According to GGA-PBEsol, Gd2SbO2 (space group I4/mmm) (on the lattice of Gd2BiO2) has a net magnetic moment of 2.79 μB per atom. At the DFT-LDA level, FeNiB2 (space group Imma) (+4.5% biaxial strain in the (001) plane) shows a net magnetic moment of 0.17 μB per atom. As measured, Ni (bcc, Im-3m) has a saturation moment per atom of 0.52 μB (film under 3.5 nm thick on GaAs(001)). At the DFT-LDA level, Ni (space group Im-3m, cubic) shows a net magnetic moment of 0.54 μB per atom. According to GGA-PBE, CoPd5Bi2 (space group Pmma) has a net magnetic moment of 0.24 μB per atom. According to PBE+U, Ca2YMn3O7 (space group Pmmm, orthorhombic) has a net magnetic moment of 1.00 μB per atom. According to PBE+U, SrCuNiF6 (space group P-31c) has a net magnetic moment of 0.11 μB per atom. In the lab, unstrained Ni2MnSn (L2_1 Heusler, Fm-3m) shows a saturation moment per atom of 1.05 μB. At the rSCAN level, L21 Ni2MnSn ((111) biaxial strain, ε = +1.6%) shows a net magnetic moment of 1.10 μB per atom. At the PBE+U level, SrFeGaO4 (space group Pnma, orthorhombic) shows a net magnetic moment of 0.00 μB per atom. At the GGA-PBE level, Pb2FeNbO6 (space group P4/mmm, tetragonal) ((100) plane strained biaxially by +1%, remaining dimensions unchanged) shows a net magnetic moment of 0.42 μB per atom. At the HSE level, TiCu3O4 (space group P2/m) shows a net magnetic moment of 0.12 μB per atom. According to DFT-LDA, RhNi (space group R-3m) (on the lattice of CoNi) has a net magnetic moment of 0.00 μB per atom. According to GGA-PBEsol, VMoN2 (space group P4/mmm, tetragonal) (pressure: 6 GPa) (remark: doubtful) has a net magnetic moment of 0.07 μB per atom. When Fe (bct, I4/mmm) is measured, the saturation moment per atom is 2.2 μB (40 K, 0.8 nm film on MgO(001), Au capped, polarised neutron reflection). At the r²SCAN level, Fe (space group I4/mmm) (-0.5% biaxial strain in the (001) plane) shows a net magnetic moment of 0.00 μB per atom. At the GGA-PBE level, AlBiFe2O6 (space group R3, rhombohedral) (lattice parameters set to TiBiFe2O6 values) shows a net magnetic moment of 0.00 μB per atom. At the optB88-vdW level, Mn2Sb2O5 (space group P-3m1, trigonal) (pressure: 4.5 GPa) shows a net magnetic moment of 1.11 μB per atom. Experiment gives PdFe (alloy, Fm-3m) a saturation moment per atom of 1.685 μB (magnetic induction). According to GGA-PBE, PdFe (space group Pm-3m, cubic) (remark: not the ground state) has a net magnetic moment of 1.70 μB per atom. According to GGA-PBE, a two-dimensional crystal of VS2 (under an in-plane biaxial strain of +1%) has a net magnetic moment of 0.33 μB per atom. At the GGA-PBEsol level, Fe3Co2Ni7 (space group P-4m2) (+1.2% biaxial strain in the (001) plane) shows a net magnetic moment of 1.32 μB per atom. At the r2SCAN+rVV10 level, NiN6H12O4 (space group C2/m, monoclinic) shows a net magnetic moment of 0.09 μB per atom. At the GGA-PBE level, PdReSe4 (space group P3m1, trigonal) (pressure: 0.5 GPa) shows a net magnetic moment of 0.16 μB per atom. At the PBE+U level, CsMnTlO3 (space group Cmcm, orthorhombic) shows a net magnetic moment of 0.00 μB per atom. At the r²SCAN level, Ca2CdCrO5 (space group Cc) shows a net magnetic moment of 0.23 μB per atom. At the PBE+U level, FeLa2BiO6 (space group R-3, rhombohedral) (+1.6% uniaxial strain parallel to [1-100]) shows a net magnetic moment of 0.50 μB per atom. In experiments on SrRuO3 (perovskite) at ambient pressure, the saturation moment per atom is 0.32 μB (approximate, ground state). According to HSE, cubic SrRuO3 (space group Pm-3m) (at 5 GPa) has a net magnetic moment of 0.40 μB per atom. At the LAK level, CuCo2Ni (space group P4/mmm) shows a net magnetic moment of 1.12 μB per atom. According to r²SCAN, MnFePtNi (space group Pmmm, orthorhombic) ((100) biaxial strain, ε = +2%) (remark: not the ground state) has a net magnetic moment of 1.88 μB per atom. At the GGA-PBE level, Co8Ni4As4P (space group I4/m, tetragonal) shows a net magnetic moment of 0.01 μB per atom. At the PBE+U level, Bi4CoNi3O12 (space group P-1, triclinic) shows a net magnetic moment of 0.05 μB per atom. According to r2SCAN+rVV10, NbVO4 (space group Pmn2_1, orthorhombic) has a net magnetic moment of 0.33 μB per atom. According to PBE+rVV10L, ordered TiTa0.5Nb0.5Co4 (space group P3m1, trigonal) has a net magnetic moment of 0.32 μB per atom. At the r²SCAN level, ordered CuMnAs0.5Sb0.5 (space group P4mm, tetragonal) (+2.4% uniaxial strain parallel to [001]) (remark: not the ground state) shows a net magnetic moment of 1.31 μB per atom. According to GGA-PBEsol, Co4B3 (space group C2/c, monoclinic) (pressure: 2.5 GPa) has a net magnetic moment of 0.13 μB per atom.